First-principles data

[DFT (PBEsol)] ordered SrSi₀.₂₅Ge₀.₇₅ (Cm): θD from the mean sound velocity = 282.7 K
[HSE06 hybrid DFT] Al₇PSb₆ (I4̄m2): θD from the mean sound velocity = 318.9 K
[r2SCAN meta-GGA] fcc Ni: θD from the mean sound velocity = 511.6 K; vs expt.: Debye temperature = 450 K (face-centered cubic, calorimetric, low-temperature specific heat)
[rigid-ion Morse (force field)] Mg₂CoO₃ (Immm) (remark: not the ground state): θD from the mean sound velocity = 729.0 K